Ag2Ni2Si2O7 (space group Ama2, orthorhombic); PBE+U; lattice constant a 13.71 Å; lattice constant b 9.759 Å; lattice constant c 5.088 Å
Sn2CSi (space group P3m1, trigonal), uniaxial strain ε = -1.2% along [0001]; PBEsol; calculated band gap 0.00 eV
La3Si2N3O4 (space group Immm, orthorhombic); MACE-MPA-0 (machine-learned potential); shear modulus (Hill average) 96.74 GPa; Young's modulus (Hill average) 243.8 GPa; Poisson's ratio (Hill average) 0.260; longitudinal speed of sound in a polycrystal 6.712 km/s; transverse speed of sound in a polycrystal 3.823 km/s; elastic Debye temperature 551.0 K
rock-salt BN; r2SCAN+rVV10; energy of formation 0.47 eV/atom; vs expt.: BN (phase not stated): formation enthalpy -60.7 kcal/mol, or -1.32 eV/atom (powder, 298 K, combustion calorimetry)
PtSeTe (space group P3m1, trigonal); PBE+D3(BJ); density of states within about 0.2 eV of the Fermi level 0.339 states/eV per atom; mean Fermi velocity 5.219 10⁵ m/s
ZrS2 (space group Pca2_1, orthorhombic); PBEsol; energy of formation -1.55 eV/atom; vs expt.: ZrS2 (P-3m1): formation enthalpy -138 kcal/mol, or -1.99 eV/atom (298 K)
PbGe4Se3Te2 (space group R3m, rhombohedral), (0001)-plane biaxial strain: +1.2%; r2SCAN; hole mass (harmonic mean over directions) 0.300 m_e; energy relative to the unstrained cell 1.928 meV/atom; mean in-plane stress, positive in tension 0.993 GPa
vacancy-ordered double perovskite Cs2SnCl6, (001)-plane biaxial strain: +1%; PBEsol; volume 31.4 Å³/atom; vs expt.: unstrained Cs2SnCl6 (Fm-3m): volume 30.77 Å³/atom (diffraction)
PdCoSi4 (space group R-3m, rhombohedral), at a pressure of 10 GPa; PET-MAD-S 1.6 (machine-learned potential); volume 13.4 Å³/atom
Hf2GeSi3 (space group C2, monoclinic); PBEsol; calculated band gap 0.00 eV
SrPt5 (space group P6/mmm, hexagonal), using the CaPt5 cell parameters; AM05; density of states within about 0.2 eV of the Fermi level 0.571 states/eV per atom
WMo3C4 (space group Pmm2), +1.6% biaxial strain in the (001) plane; LDA; density of states within about 0.2 eV of the Fermi level 0.208 states/eV per atom